First-principles data

- NH₂O⁻ attack on a GeH(SiH₃)(OH)-SiH₃ cluster representing SiGe with Ge–Si bond rupture in aqueous medium, 3 additional explicit water molecules, 1 M etchant, associative pathway, not the lowest path found: ωB97M-V/C-PCM//B3LYP-D4 (remark: this method missed its lab check; rough, as a constrained structure stands in for a saddle; ωB97M-V's barriers for Ge and SiGe are far above those from measured etch rates) effective activation Gibbs energy at 25 °C (maximum rise above the lowest preceding minimum, reactants included) 78.0 kJ mol⁻¹
- diamond cubic Si (space group Fd-3m), Au on Si's site next to interstitial vanadium (V, which isn't a vacancy), charge +2, spin 1, about C2v symmetry, nucleus: Si with 4 Si at 2.34 to 2.35 Å, 4.8 Å from the atom with the most spin, mean of 2 alike: DD-PBE0 on HSE06 geometries (remark: the isotropic part lacks core polarization) ²⁹Si a_iso -11.9 MHz, ²⁹Si dipolar hyperfine coupling T (A∥ = a_iso + 2T) -1.48 MHz
- zincblende gallium monoarsenide, (Se_{As}–V_{As}) defect complex, net magnetization 1 μB (q = -1), 0 μB (q = -2), metastable geometry for q = -1: HSE06 (remark: one charge is never the lowest (negative U); the same atoms are lower as another defect; it has rearranged away from the named sites; such energies were too low in their lab check) vertical emission energy for radiative capture of an electron by the defect in charge state -1 0.53 eV, vertical photoionization energy for electron emission from charge state -2 0.86 eV, Eem^vert (h⁺ capture, initial q = -2) 0.49 eV, vertical absorption energy for exciting a valence band electron to the defect at charge -1 0.82 eV
- rutile GeO2 (P42/mnm) with Hf on 2.08% of the Ge sites (7.5×10²⁰ cm⁻³), periodic array of neutral dopants, at the undoped r2SCAN lattice, no spin-orbit coupling: LAK on r²SCAN geometries (remark: not checked against measurements) zone-folding-corrected conduction-band group velocity relative to the undoped band's, at the Fermi level that one electron per dopant would give 0.99, unfolded conduction band (CB) weight at the Fermi level for an electron density equal to the dopant density 97 %, Hf character of the conduction band at the Fermi level corresponding to one electron per dopant 0.2 %, contribution of the replaced host atom to the conduction band before doping, at the Fermi level for one electron per dopant 1.2 %
- reaction Ni(tmeda)Cl2* + O* → Ni(CH3N(CH3)CH2CHN(CH3)CH3)Cl2* + OH* on Ni(111), tmeda: tetramethylethylenediamine: rev-vdW-DF2 (remark: this method missed its lab check; the barrier may be far too high, as the path may not begin at the reactant's lowest pose; only an estimate, as no saddle converged) activation energy relative to the separately adsorbed reactants 1.88 eV
- Cu2O (space group Pn-3m), N on O's site next to Zn on Cu's site, charge 0, C3v symmetry, local vibrational mode: the highest of 2, mainly a stretch of Zn-N: r2SCAN (remark: its lab check passed, but had no case like this) harmonic wavenumber shift Δν for ¹⁵N-for-¹⁴N substitution at the defect's nitrogen atom -15.3 cm^-1
- product complex for the gas-phase ligand-exchange reaction Al(CH₃)₂Cl + SiF₄ → Al(CH₃)ClF + SiF₃CH₃, S = 0: PBE0-D3(BJ)//ωB97X-D3(BJ) (remark: not checked against measurements) enthalpy relative to the separated reactants at 298 K -107.2 kJ mol⁻¹
- unsaturated bond on a Ge atom bonded to three other Ge atoms, close to the interface of Al₂O₃ on Ge(001), 0.6 Å into the Ge from interface 2, the lower (001) face of Ge against Al2O3, total charge 0, reaction: Ge• + H2 → Ge-H + H: RPBE (remark: one path at one site in one model; an end point may not be fully relaxed; not checked against measurements) E(separated products) − E(separated reactants) 1.91 eV
- reaction Hf(NH2)Cp2* + H* → Hf(NH2)(Cp)* + CpH* on Hf/N-terminated HfN(100): r²SCAN+rVV10//rev-vdW-DF2 (remark: this method puts whole depositions too far uphill) reaction energy relative to isolated adsorbed species, without coadsorbate interactions 0.14 eV
- interstitial O in amorphous In2O3, mean over sites, Fermi level at the conduction band minimum, against ½O2: HSE06 (remark: a learned potential made the glass; not checked against measurements, and a related check on crystals missed) E_f (q = -2) -0.29 eV
- hafnium disilicide (space group Cmcm, no. 63), unsupported (010) film with a thickness of 1.7 nm, made, slab of 11 atomic planes cleaved to leave Si 2.10 Å above the underlying Hf plane on each face, conduction along [100] at 300 K: RPBE on rescaled r²SCAN geometries (remark: not checked against measurements) conductance per unit width in the ballistic limit 12.4 G₀/nm, ballistic Landauer conductance per cross-sectional area G/A 0.559 ×10¹⁵ S/m², ballistic conductance per unit area normalised by its bulk value 1.47, CRTA conductivity divided by the bulk value at identical τ 1.33
- intermediate of the gas-phase ligand exchange MoCp2Cl2 + AlCl3 → MoCpCl3 + AlCpCl2, singlet, with both the reactant and the product bonds: ωB97M-V//ωB97X-D3(BJ) (remark: not checked against measurements; spin-contaminated) enthalpy relative to the separated reactants at 298 K 42.3 kJ mol⁻¹
- aqueous-phase scission of the tin–oxygen bond in Sn(OH)F₂-OSn(OH)₃ (a molecular model for SnO₂) by the F⁻ ion, 3 additional explicit H₂O, etchant at 1 mol L⁻¹, path starting with binding of the new group at the metal center: ωB97M-V/SMD//B3LYP-D4 (remark: this method missed its lab check; the change with temperature is unreliable; the metal has fewer neighbors than in many solids, so may react far more easily than its film; the metal may hold too few waters; ωB97M-V's barriers on metals are below measured ones; forms with a further bridge, which can be much lower, were left out) effective activation Gibbs energy at 80 °C (maximum rise above the lowest preceding minimum, reactants included) 68.9 kJ mol⁻¹, per-bond log10 TST rate (rate in s⁻¹) for 1 M etchant at T = 80 °C 2.7
- α-cristobalite SiO2(101) with 4.9 single silanols per nm², band of the symmetric C-H stretch of CH3 bonded to C (one mode per cell) at the reacting site after the step O-H* + SiMe3(OEt) → O-SiMe2(OEt)* + CH4, 1.6 nm² cell: r²SCAN+rVV10 (remark: such values missed their lab check in r2SCAN+rVV10; the product may have lower forms) ω_harm 3028 cm^-1, anharmonic vibrational frequency in the Morse approximation 2901 cm^-1, ν̃_harm with H replaced by ²H 2179 cm^-1
- GaN (space group P63mc), interstitial Na at the threading edge (a-type) dislocation, Burgers vector 1/3⟨11-20⟩, line along [0001], glide plane (1-100), core structure: 5/7 ring, one defect per 10.4 Å of line: dielectric-dependent r²SCAN hybrid on r²SCAN geometries (remark: the same calculation in r2SCAN missed its lab check in Si) binding energy to the dislocation in charge state +1 (positive = attractive) 3.44 eV
- Al dangling bond backed by three N, with the Al replaced by Ge, near the Si₃N₄/polar Al₀.₂₅Ga₀.₇₅N interfaces, 0.7 Å deep in Al₀.₂₅Ga₀.₇₅N, measured from interface 1, its cation face (0001) adjoining Si₃N₄: HSE06 (remark: one site in one model; a hybrid's energy for a metal is a doubtful reference; not checked against measurements) passivation reaction energy (negative if exothermic) exchanging atoms with Ge and fcc Al (Fermi level at mid-gap of Al0.25Ga0.75N) 2.52 eV
- surface reaction Mo(HBr)(NH)Br(ads) → Mo(NH)Br(ads) + HBr(ads) on Mo/N-terminated β-Mo₂N(001): r²SCAN+rVV10//rev-vdW-DF2 (remark: the same calculation in rev-vdW-DF2 missed its lab check; the program warned about an electronic state) activation energy from the adsorbed reactant 0.65 eV
- ordered Hf₀.₅Zr₀.₅O₂ (space group Pc, no. 7), (Si_{Hf}–Hᵢ) defect complex, polar orthorhombic phase, Hf and Zr in alternate (001) planes, charge 0, spin 1/2, about C1 symmetry, nucleus: Zr with 7 O at 2.09 to 2.31 Å, 3.3 Å from the atom with the most spin: HSE06 (remark: this charge is never the stable one; the isotropic part is numerically unsure by about 3 MHz; the isotropic part lacks core polarization) isotropic hyperfine parameter a for zirconium-91 -5.10 MHz
- hydroxylated monoclinic HfO₂(001) with 7.6 bridging OH per nm², recoil ejection of Hf from the surface, Hf recoil perpendicular to and away from the surface, site 1.70 Å below the outermost atom, 6 Hf–O surface bonds, cell area 1.06 nm², 0 K: r²SCAN+rVV10 on r²SCAN geometries (remark: not checked against measurements) vertical dissociation energy for removing a neutral hafnium atom at fixed geometry 25.01 eV
- InN (P63mc) with C on 2.78% of the In sites (8.9×10²⁰ cm⁻³), periodic array of neutral dopants, at the undoped r2SCAN lattice, site symmetry m, no spin-orbit coupling: LAK on r²SCAN geometries (remark: not checked against measurements) conduction band edge shift ΔEc on doping (lowest split level) -0.136 eV, spectral weight of the lowest level of the split conduction band edge 72 %, conduction band edge shift ΔEc on doping (second-lowest split level) 0.049 eV, spectral weight carried by the second-lowest level arising from the conduction-band-edge splitting 18 %
- amorphous InGaZnO4 with 6.9 OH per nm², band of the symmetric Zn-O stretch of O bonded to Al and two Zn (mixed with the Zn-O stretch of OH bonded to two Zn; In-O stretch of OH bonded to Al and In; one mode per cell) at the reacting site after the step O-AlCl2* + H2O → O-AlCl(OH)* + HCl (earlier: AlCl3 monomer binds at O-H and loses Cl as HCl), 1.2 nm² cell: r²SCAN+rVV10 (remark: such values missed their lab check in r2SCAN+rVV10; one small patch, and a learned potential made the glass; noisy force constants; the product may have lower forms; less sure, as it couples to atoms that were held) ω_harm 444 cm^-1, ν̃_harm with H replaced by ²H 440 cm^-1
- single tungsten adatom on tungsten (110) with chromium on a quarter of the top-layer lattice sites: r²SCAN+rVV10 (remark: not checked against measurements; the slab's magnetism may be an artefact; the added element's arrangement is assumed) ΔE_hop, easy direction 1.378 eV
- amorphous indium zinc oxide with an atomic In:Zn ratio of 1:5, O atom (neighbours Zn at 1.88 Å (which has 3 O), Zn at 1.90 Å (4 O), Zn at 1.92 Å (4 O); 3.35 Å from the defect) at an O vacancy (charge 0; the missing O was bonded to 4 Zn; nearest metals Zn at 1.6 Å, Zn at 1.7 Å, Zn at 1.8 Å, Zn at 2.0 Å and Zn at 3.4 Å), broadened by 1 eV, energy scale aligned to the experimental peak of ZnO: LAK with a full core hole on r²SCAN geometries (remark: such values missed their lab check; a learned potential made the glass) onset energy of the oxygen K-edge NEXAFS spectrum at the 0.25 Mb level 531.12 eV, intensity-weighted mean energy of the O K-edge absorption (528–548 eV) 538.54 eV, O K-edge XAS peak position (1st of 4 peaks) 534.8 eV, O K-edge absorption peak energy (2nd of 4 peaks) 539.0 eV, O K-edge XAS peak energy E_peak (3rd of 4) 544.0 eV, X-ray absorption peak energy Ep (O K edge, 4th of 4 peaks) 545.9 eV
- Zr–O bond cleavage in Zr(OH)₃-OZr(OH)₃ (ZrO₂ cluster model) by HF₂⁻ and NH₄⁺ in aqueous solution, 3 more waters included explicitly, 1 mol dm⁻³ etchant with its components already associated, metal first takes up the new ligand: r²SCAN-D4/SMD//B3LYP-D4 (remark: this method missed its lab check; the change with temperature is unreliable; the metal has fewer neighbors than in many solids, so may react far more easily than its film; the metal may hold too few waters; ωB97M-V's barriers on metals are below measured ones; forms with a further bridge, which can be much lower, were left out) base-10 logarithm of the per-bond Eyring rate in s⁻¹ at 80 °C and a pre-associated etchant concentration of 1 mol L⁻¹ 6.4
- bare β-Si3N4(0001), band of the Si-N stretch of N bonded to two C and Si (mixed with the symmetric N-C stretch of CH3 bonded to N; one mode per cell) at the reacting site after the step SiMe3(NMe2) → SiMe3* + NMe2*, 1.5 nm² cell: PBEsol (remark: the product may have lower forms) avg. bond length (stretching bonds) 1.710 angstrom
- alpha-aluminum(III) oxide, (F_{O}–La_{Al}) defect complex, defect charge of +1: r2SCAN (remark: such values missed their lab check) O 1s EB(defective) − EB(pristine) in the initial-state picture for an atom 4.8 Å from the defect centre 0.52 eV, O 1s EB(defective) − EB(pristine) in the initial-state picture for an atom 5.5 Å from the defect centre 0.50 eV
- Ru(Me-amd)2(CO)2 adsorbed on Ru(0001) precovered with 1.9 Me-amd per nm², 1.59 nm² cell, Me-amd: N,N'-dimethylacetamidinate: rev-vdW-DF2 maximum Ru-N bond length within the adsorbate 2.19 angstrom, maximum Ru-C bond length within the adsorbate 2.16 angstrom, maximum C-O bond length within the adsorbate 1.22 angstrom
- Mn substituting for Si at the (101) twin boundary in C54 TiSi₂, 2.49 at./nm² of solute, a < b < c: r²SCAN + Landauer transport (remark: this method missed its lab check on pure metals' clean boundaries; what a magnetic solute adds depends strongly on the functional; may not be converged) ΔγGB (specific resistance change from the clean GB) 0.295 fΩ m², resistance–area product (RA) 1.28 fΩ m², mean electron reflection probability 45.1 %, ballistic Landauer conductance per unit area 0.3533 ×10¹⁵ S/m²
- rutile tin(IV) oxide, (Nb_{Sn}–Zn_{Sn}) defect complex, charge 0, spin 1/2, about Cs symmetry, nucleus: Zn with 5 O at 2.00 to 2.27 Å, part of the defect, 2.27 Å from the atom with the most spin: HSE06 (remark: the isotropic part lacks core polarization) smallest-magnitude principal value of the ⁶⁷Zn hyperfine tensor -4.68 MHz, middle ⁶⁷Zn A-tensor principal value (ordered by magnitude) -5.04 MHz, largest-magnitude principal value of the ⁶⁷Zn hyperfine tensor -5.42 MHz
- gaseous LuH2, name: lutetium dihydride: binary-encounter-Bethe (BEB) theory on G0W0 levels//ωB97X-D3(BJ) (remark: not checked against measurements) ⟨σ_ion v⟩ for Maxwellian electrons at kT_e = 2 eV 8.4e-16 m³/s, ⟨σ_ion v⟩ for Maxwellian electrons at kT_e = 3 eV 4.1e-15 m³/s, ⟨σ_ion v⟩ for Maxwellian electrons at kT_e = 5 eV 1.8e-14 m³/s, ⟨σ_ion v⟩ for Maxwellian electrons at kT_e = 10 eV 6.4e-14 m³/s
- copper dialuminide (space group I4/mcm, no. 140), randomly distributed substitutional Nb on Al sites, Al-site fraction 9%, overall site fraction 6.2/100: PBEsol typical Nb–Nb nearest-neighbor distance 3.99 angstrom, typical interatomic distance from niobium to the closest copper atom 2.70 angstrom, typical interatomic distance from niobium to the closest aluminum atom 2.68 angstrom, typical Cu–Cu nearest-neighbor distance 2.40 angstrom, typical interatomic distance from copper to the closest aluminum atom 2.49 angstrom, typical Al–Al nearest-neighbor distance 2.71 angstrom
- dinickel silicide (space group Pnma, no. 62), Co₂Si prototype, lattice parameters ordered b < a < c: r2SCAN cell parameter a 4.934 angstrom, unit-cell edge length b 3.696 angstrom, unit cell dimension c 7.003 angstrom [measured: a = 5.009 Å (powder, X-ray diffraction, on the paper's own axes)]